DFT results

Task: estimate the r²SCAN+U result for FeCaSiO$_{4}$ in Imma.
Answer: cell volume per atom 11.0 Å³/atom

Q: What does r²SCAN give for Ta5Ni4Os3 in P4/mmm?
A: The mass density is 16.44 g/cm³, the atomization energy per atom is 7.21 eV/atom and the D(E$_{F}$) is 0.66 per eV per atom.

Task: estimate the r²SCAN+rVV10 result for alpha-Cs3Sb2Cl9 in P-3m1.
Answer: cell volume per atom 32.1 Å³/atom
In the lab, Cs3Sb2Cl9 (P321) shows a volume of 33.68 Å³/atom (diffraction).

Q: What does HSE06 give for the lithium yttrium sulfide LiYS$_{2}$ in C2/m?
A: The magnetic moment is 0.00 μ_B/atom.

Task: estimate the PBEsol result for LaGa2 in P6/mmm.
Answer: ΔE$_{f}$ -0.72 eV/atom
Experimentally, it has a formation enthalpy of -207 kJ/mol (298.15 K, liquid gallium solution calorimetry).

Task: estimate the r²SCAN result for Li$_{8}$Sb$_{2}$O$_{9}$ in P$\bar{1}$ (non-spin-polarized).
Answer: ΔE$_{f}$ -1.94 eV/atom

Q: What does r²SCAN+U give for Ca2Fe7O11 in C2/m?
A: The mass density is 5.03 g/cm³ and the energy above the lowest-energy combination of other phases is 12 meV atom⁻¹.

Task: estimate the r²SCAN+U result for the lithium cobalt chromium oxide Li$_{2}$CoCrO$_{4}$ in Imma.
Answer: ΔE$_{f}$ -2.04 eV/atom

Q: What does r²SCAN give for CoGeO$_{4}$H in Pm (non-spin-polarized)?
A: The bulk elastic modulus is 203 GPa.

Q: What does r²SCAN give for the sodium lithium copper oxide NaLi$_{2}$Cu$_{3}$O$_{6}$ in C2/m?
A: The magnetic moment is 0.00 μ_B/atom.

Task: estimate the r²SCAN+rVV10 result for ordered Rb$_{0.5}$Li$_{0.5}$MnP in P4/nmm.
Answer: magnetic moment 0.00 μ_B/atom

Task: estimate the r²SCAN result for intermetallic ZrCu in Pm$\bar{3}$m (non-spin-polarized).
Answer: mass density 7.46 g/cm³, atomization energy per atom 4.88 eV/atom and D(E$_{F}$) 1.52 per eV per atom
Measurements on ZrCu (amorphous, metallic glass) find a density of 7.33 g/cm³.

Task: estimate the r²SCAN+U result for the strontium magnesium hafnium oxide SrMgHf$_{2}$O$_{6}$ in Cmcm.
Answer: cell volume per atom 12.5 Å³/atom

Q: What does PBE give for α-LiSiON?
A: The bulk elastic modulus is 103 GPa.

Task: estimate the PBE result for Li$_{2}$BF$_{5}$ in P4$_{2}$22.
Answer: mass density 1.44 g/cm³, energy above the lowest-energy combination of other phases 16 meV atom⁻¹ and atomization energy per atom 4.86 eV/atom

Task: estimate the r²SCAN+U result for the copper manganese fluoride CuMnF$_{4}$ in P2$_{1}$.
Answer: ΔE$_{f}$ -2.39 eV/atom

Task: estimate the r²SCAN+U result for the radium titanium technetium oxide Ra$_{2}$TiTcO$_{6}$ in Fm$\bar{3}$m.
Answer: mass density 8.55 g/cm³

Task: estimate the PBE result for NaAcTe2 in Fm-3m.
Answer: magnetic moment 0.00 μ_B/atom

Q: What does r²SCAN+rVV10 give for the potassium vanadium oxide KVO$_{3}$ in Pbcm?
A: The magnetic moment is 0.00 μ_B/atom.

Task: estimate the r²SCAN+rVV10 result for MgCaP$_{2}$Se$_{6}$ in R$\bar{3}$.
Answer: ΔE$_{f}$ -0.86 eV/atom

Task: estimate the PBE result for Ni$_{2}$KTeO$_{6}$ in P2$_{1}$.
Answer: ΔE$_{f}$ -1.06 eV/atom

Task: estimate the r²SCAN result for the cesium thulium oxide Cs$_{3}$TmO$_{3}$ in C2/m.
Answer: cell volume per atom 26.5 Å³/atom

Task: estimate the PBE result for the sodium tantalum telluride Na$_{3}$TaTe$_{4}$ in P$\bar{4}$2$_{1}$c.
Answer: ΔE$_{f}$ -0.62 eV/atom

Task: estimate the r²SCAN+U result for wakefieldite (VYO$_{4}$).
Answer: ΔE$_{f}$ -3.22 eV/atom